First-principles data

SrLa2SnO6 in R3, -1% biaxial strain in the (0001) plane
functional: PBEsol
remark: doubtful
hole effective mass (harmonic mean over directions): 1.786 mₑ

AlPO4 in P6422, -1% biaxial strain in the (0001) plane
functional: r2SCAN
(0001) out-of-plane strain: 1.246 %

W₂HfSe₈ in P3̄m1, no. 164
functional: HSE06+D3
computed minimum direct energy gap: 1.023 eV

BaPb3S4 in Cmmm
functional: r2SCAN
remark: doubtful
hole effective mass (harmonic mean over directions): 0.184 mₑ

BiNSe2F6 in Cmmm
functional: HSE06+D3
remark: doubtful: two programs disagree under rev-vdW-DF2
cell volume per atom: 20.0 Å^3/atom

Cr₃Ti₂Hf₂N₇ in R3m, no. 160, at 6 GPa
functional: r2SCAN
remark: doubtful
magnetic moment per atom: 0.43 μB/atom

Ag₃V in P6₃/mmc, no. 194
functional: HSE06
magnetic moment per atom: 0.00 μB/atom

Ta₃TiSSe₇ in Pm, no. 6
functional: r2SCAN+D3(BJ)
Ta-site bond length averaged over the 6 nearest neighbours: 2.577 Å

ZnPd₃Sr₂Ge₄ in P4̄m2, no. 115, +0.5% uniaxial strain along [001]
functional: PBEsol
N(E) within ~0.2 eV of E_F: 0.452 states/eV per atom
ΔE vs. the undeformed cell: 0.145 meV/atom
uniaxial stress (tension positive): 0.323 GPa

Ir₂ScHf in Pm3̄m, no. 221
functional: r2SCAN
cell volume per atom: 17.1 Å^3/atom

MnMo7 in P4/mmm, +0.8% biaxial strain in the (100) plane
functional: PBEsol
cell volume per atom: 14.9 Å^3/atom

La2Cu2O5 in Pbam
functional: PBEsol
enthalpy of formation: -2.25 eV per atom

Cs₃ClBr₂ in P3̄m1, no. 164
functional: PBEsol
electron effective mass m*: 0.38 mₑ

PtGe2 in Pnnm
functional: TPSS
cell volume per atom: 17.9 Å^3/atom
observed: volume 17.39 Å³/atom (diffraction)

Rb₂TeCl₄Br₂ in I4/mmm, no. 139, -0.8% uniaxial strain along [110]
functional: HSE06
cell parameter a: 7.494 Å
lattice parameter c: 10.71 Å
ρ_calc: 3.315 g/cc
mean nearest-neighbour (NN) spacing: 2.839 Å
minimum first-shell distance around Te: 2.531 Å
maximum distance from Te to its first-shell neighbors: 2.698 Å

SnAl₂CdO₆ in P3̄m1, no. 164
functional: r2SCAN+D3(BJ)
enthalpy of formation: -2.30 eV per atom

Zn₄PbS₃Se₂ in R3m, no. 160
functional: LAK
hole effective mass (harmonic mean over directions): 0.533 mₑ

TiRbBr₃ in P6₃/mmc, no. 194
functional: PET-OMat-S (machine-learned potential)
second-order elastic constant C44: 2.59 GPa
Poisson's ratio (Hill): 0.337
longitudinal sound velocity v_l (polycrystalline): 2.329 km s⁻¹
transverse sound velocity v_t of the polycrystalline aggregate: 1.155 km s⁻¹
Debye temperature Θ_D from the average sound velocity: 122.2 K

SrAg2GeS3Se in P21
functional: PET-OMat-S (machine-learned potential)
cell volume per atom: 24.2 Å^3/atom

In₂Sc₂P₃F₃ in C2, no. 5
functional: HSE06
photon energy at which the absorption coefficient reaches 10 μm⁻¹: 2.191 eV
reflectance at 589 nm: 30.65 %
real refractive index (589 nm): 3.447
extinction coefficient k at 589 nm: 0.327
real refractive index (193 nm): 1.422
extinction coefficient k at 193 nm: 1.591

NbAu₃Se₃Te in R3m, no. 160
functional: HSE06
computed minimum direct energy gap: 2.082 eV
median optical transition energy: 4.654 eV

WP₄ in C2/c, no. 15
functional: SevenNet-0 (machine-learned potential)
Voigt–Reuss–Hill shear modulus: 14.13 GPa
VRH Young's modulus: 40.70 GPa
Poisson's ratio (Hill): 0.440
longitudinal sound velocity v_l (polycrystalline): 4.577 km s⁻¹
transverse sound velocity v_t of the polycrystalline aggregate: 1.501 km s⁻¹
Debye temperature Θ_D from the average sound velocity: 200.6 K

Bi₂ZnS₄ in P3̄m1, no. 164
functional: HSE06+D3
computed band gap: 0.87 eV

Al₉Ag₂Cu₄ in C2/m, no. 12
functional: WC
N(E) within ~0.4 eV of E_F: 0.320 states/eV per atom